DFT results

According to PET-OMat-S+D3(BJ) (machine-learned potential), Br₃CsHg (space group P6₃mc, no. 186) has a ΔE relative to Pm3̄m of -4.02 meV per atom.
At the LAK level, AuGeLi₂ (space group F4̄3m, no. 216) shows a computed bandgap energy of 0.0 eV.
According to PET-OMAD-S (machine-learned potential), NiPtSi₂ (space group Pmc2₁, no. 26) (at 5 GPa) has a volume of 13 Å^3/atom.
According to MACE-MPA-0 (machine-learned potential), a sheet of SeTeW (+1.5% biaxial strain in its plane) has a frequency of the lowest Γ-point optical mode (negative values denote imaginary frequencies) of 130.8 cm⁻¹.
As measured, PbTiO3 (P4mm) has a volume of 12.62 Å³/atom (298 K, diffraction). According to rev-vdW-DF2, cubic lead titanate (space group Pm3̄m, no. 221) has a volume of 12 Å^3/atom.
According to SevenNet-l3i5 (machine-learned potential), Ba₃O₉SnTi₂ (space group Cmmm, no. 65) has a formation enthalpy of -2.8 eV/atom.
At the DFT (PBE) level, CGe₃ (space group R3m, no. 160) shows an elastic constant C13 of 36.50 GPa, an elastic constant C33 of 200.8 GPa, an elastic constant C44 of 54.62 GPa, a Poisson's ratio (Hill) of 0.235, an empirically estimated Vickers hardness of 7.936 GPa and a longitudinal wave velocity of the polycrystalline aggregate of 5.358 km s⁻¹.
According to WC, HfO₄W (space group Cmmm, no. 65) (+2.4% biaxial strain in the (001) plane) has a near-Fermi-level density of states (DOS, window half-width ≈ 0.2 eV) of 0.701 states/eV per atom.
At the DFT (PBE) level, N₂NbTa (space group P6̄, no. 174) (-2.4% biaxial strain in the (0001) plane, other dimensions held) shows a near-Fermi-level density of states (DOS, window half-width ≈ 0.4 eV) of 0.119 states/eV per atom.
According to DFT (PBEsol), CdZnGeO4 (space group Imma) (remark: doubtful) has an orientationally averaged effective hole mass (harmonic average) of 1.449 mₑ.
According to MACE-MPA-0 (machine-learned potential), layered lithium niobite (+3% biaxial strain in the (0001) plane, other dimensions held) (remark: without LO-TO splitting) has a top zone-centre optical mode of 508 cm⁻¹.
According to DFT (PBEsol), Ge₂Pb₃Te₅ (space group R3̄m, no. 166) (-1% biaxial strain in the (10-10) plane) (remark: doubtful) has an electron band mass of 0.11 mₑ.